K3Mg2BiO6 in C2/m was studied in HISS+SOC, where its theoretical min. direct gap equals 4.817 eV. In3AlAs2Sb2 in Pmm2 (+3% uniaxial strain along [010]) was studied in evGW@r2SCAN, where its theoretical min. direct gap equals 0.396 eV. Within mBJ, K3TaTe4 in I-43m is found to have a theoretical min. direct gap of 1.763 eV. TiW2O8 in C2/m (on the lattice of ZrW2O8) was studied in DD-RSH-CAM, where its theoretical min. direct gap equals 5.094 eV. Within hybrid DFT (HSE06), CsLi2Sb in Amm2 is found to have a theoretical min. direct gap of 1.247 eV. ordered Zn0.5Cd0.5Se in Cm (at 1 GPa) was studied in DFT (PBEsol), where its theoretical min. direct gap equals 0.779 eV. When Zn0.5Cd0.5Se (alloy, F-43m) at ambient pressure is measured, the band gap is 2.1 eV (experimental value quoted from Adachi's 2009 compilation). Al2GeTe in I-42d was studied in hybrid DFT (HSE06), where its theoretical min. direct gap equals 1.629 eV and its mh* (harmonic average over directions) equals 0.228 mₑ. Within BLYP+D3(BJ), ordered Hg0.4Zn0.6S0.8Se0.2 in R3m is found to have a theoretical min. direct gap of 0.438 eV.